Simulation summary

With PET-MAD-S 1.6 (machine-learned potential), we obtain for KTlGeCl5Br (space group Imm2) (remark: without LO-TO splitting) a maximum zone-center phonon frequency (no LO-TO splitting) of 301 1/cm.
With MACE-MPA-0 (machine-learned potential), we obtain for Ge11C (space group P3m1) a bulk modulus B0 of 69 GPa.
With DFT-r2SCAN, we obtain for ordered Al₀.₂₅In₀.₇₅Sb₀.₂₅As₀.₇₅ (space group #6) a formation enthalpy of -0.36 eV/atom.
Calculations on ordered Ba₀.₈Sr₀.₂Te (space group #166) (uniaxial [0001] strain of +1.2%) with DFT-r2SCAN yield a strain energy of 0.658 meV/atom and a uniaxial stress (tension positive) of 0.417 GPa.
With DFT-PBEsol, we obtain for SrMgAg₂Al₂ (space group #12) a volume per atom of 21.9 Å3/atom.
With SevenNet-l3i5 (machine-learned potential), we obtain for CdZn3O4 (space group R3m) a volume per atom of 13.5 Å3/atom.
Calculations on AgLaCuGa2 (space group I-4m2) with DFT-r2SCAN yield a volume per atom of 19.8 Å3/atom.
In experiments on HfSiO4 (I41/amd), the volume is 10.73 Å³/atom (diffraction). With revTPSS, we obtain for hafnium silicate (space group #113) a volume per atom of 10.1 Å3/atom.
With DFT-r2SCAN, we obtain for ordered InP₀.₂₅As₀.₅Sb₀.₂₅ (space group #160) a lowest zone-center optical phonon frequency (negative if imaginary) of 31.63 1/cm.
Calculations on NaAuAl₂Se₄ (space group #82) with DFT-PBEsol yield an electron band mass of 0.14 mₑ.
With DSH, we obtain for Lu₂YBiO₆ (space group #146) (constrained to the Lu₂BiSbO₆ lattice) a computed minimum direct band gap of 5.607 eV.
With DFT-HSE06, we obtain for Ca₃W₂O₉ (space group #166) a computed electronic band gap of 3.83 eV.
With DFT-r2SCAN, we obtain for ordered SrLuCuSe₁.₅S₁.₅ (space group #8) a computed minimum direct band gap of 1.582 eV.
With PET-MAD-S 1.6 (machine-learned potential), we obtain for β-gallium nitride (-3% equibiaxial strain in (110), other strain components zero) a strain energy of 31.77 meV/atom and a mean in-plane normal stress in the tension-positive convention of -15.91 GPa.
Calculations on Sc₃B₄ (space group #71) with PET-OMAD-S (machine-learned potential) yield a Hill-averaged shear modulus GH of 101.7 GPa, a Young's modulus (Voigt–Reuss–Hill average) of 242.1 GPa, a VRH Poisson's ratio of 0.190, a speed of sound (longitudinal, polycrystalline) of 8.582 km/s, a transverse wave speed cT in a polycrystalline solid of 5.309 km/s and a θD from the mean sound velocity of 767.6 K.
Calculations on RbMgBi (space group #129) with BLYP yield a formation enthalpy of -0.61 eV/atom.
Calculations on AgIr₇ (space group #123) ((110)-plane biaxial strain: -1.5%) with DFT-r2SCAN yield a volume per atom of 14.3 Å3/atom.
Calculations on La₃InCu₄O₈ (space group #166) with DFT-PBEsol (remark: doubtful) yield a hole conductivity effective mass (directional harmonic mean) of 2.019 mₑ.
With DFT-PBEsol, we obtain for TiAg₃ (space group #194) ((0001)-plane biaxial strain: -2%) a D(E) averaged from about 0.2 eV below to about 0.2 eV above EF of 1.081 states/eV per atom, a near-EF spin polarization of 25.84 %, a largest single-site spin moment (m_max) of 0.628 μ_B, a strain energy of 9.744 meV/atom and a mean in-plane normal stress in the tension-positive convention of -4.988 GPa.
In experiments on unstrained Al4SiC4 (hexagonal wurtzite-type Al4SiC4, P63mc), the band gap is 2.5 eV (phase modulated spectroscopic ellipsometry). With DFT-PBEsol, we obtain for hexagonal Al₄SiC₄ (+1.5% equibiaxial strain in (0001), other strain components zero) a computed electronic band gap of 1.06 eV.
Calculations on Na₃Mg₂BiO₆ (space group #12) with DFT (LDA) yield a volume per atom of 11.2 Å3/atom.
Calculations on Ti6ZnAs2 (space group P-62m) with PET-OMat-S (machine-learned potential) yield a bulk modulus B0 of 129 GPa.
With DFT-r2SCAN, we obtain for Rh₃Zn₂Sb (space group #164) a lowest zone-center optical phonon frequency (negative if imaginary) of 108.0 1/cm.
Calculations on ScPtNiZn (space group #119) with DFT-r2SCAN yield a D(E) averaged from about 0.2 eV below to about 0.2 eV above EF of 0.358 states/eV per atom and a mean Fermi velocity ⟨vF⟩ of 5.875 10⁵ m/s.